{"compound": "scheelite SrWO₄", "space_group": "I4₁/a", "system": "gap: HSE06, wavelength: 589, thickness: 500", "method": "r2SCAN with independent particles and HSE06's gap", "polarization anisotropy of the absorption onset [eV]": 0.16, "α at λ = 589 nm [per μm]": 0.00, "high-frequency dielectric constant ε∞ in the independent-particle approximation": 3.64, "constringence": 40.7}
{"compound": "rhombohedral W₃AsTe₅", "space_group": "R3̄m", "method": "r2SCAN+rVV10", "atomic volume [Å³ per atom]": 24.6}
{"compound": "tetragonal VSiP", "space_group": "P4/nmm", "method": "r2SCAN", "calculated electronic band gap [eV]": 0.00}
{"compound": "PdO", "space_group": "Fm-3m", "method": "r2SCAN", "heat of formation [eV/atom]": -0.17, "observed": "PdO (P42/mmc): formation enthalpy = -112.6 kJ/mol (298 K)"}
{"compound": "monoclinic LiFeWO₄Cl", "space_group": "P2₁/m", "method": "r2SCAN+U", "atomic volume [Å³ per atom]": 15.6}
{"compound": "orthorhombic Na₃AgO₂", "space_group": "Ibam", "method": "r2SCAN", "calculated electronic band gap [eV]": 1.53}
{"compound": "orthorhombic W₉Ir₉B₂", "space_group": "Imm2", "method": "PBE", "mass per unit volume [g/cm³]": 19.76, "E_hull (compound itself excluded from the hull) [meV per atom]": 36, "atomisation energy per atom [eV/atom]": 8.00, "DOS(EF) [per eV per atom]": 0.47}
{"compound": "trigonal LiInSe₂", "space_group": "P3̄m1", "method": "r2SCAN", "mass per unit volume [g/cm³]": 5.34, "E_hull (compound itself excluded from the hull) [meV per atom]": 71, "atomisation energy per atom [eV/atom]": 3.24, "observed": "LiInSe2 (orthorhombic, Pna21): density = 4.47 g/cm³"}
{"compound": "monoclinic Li₂NiTiO₄", "space_group": "P2/m", "method": "r2SCAN+U", "maximum local magnetic moment [μ_B]": 1.67, "saturation magnetisation μ_0M_s [T]": 0.00, "energy gain of the FM state over the most stable alternative spin configuration [meV per magnetic atom]": -4}
{"compound": "low-cristobalite AlPO4", "space_group": "C2221", "method": "diffusion Monte Carlo on cohesion (with LDA's fixed nodes, against r2SCAN)", "change in cohesive energy on going from DFT to diffusion QMC [eV/atom]": -0.02}
{"compound": "MnGa2As3", "space_group": "Imm2", "method": "r2SCAN", "heat of formation [eV/atom]": -0.32}
{"compound": "monoclinic Li₃V₆O₁₃", "space_group": "Cm", "method": "r2SCAN+U", "atomic volume [Å³ per atom]": 10.7, "observed": "Li3V6O13 (C2/m): volume = 10.53 Å³/atom (295 K, diffraction)"}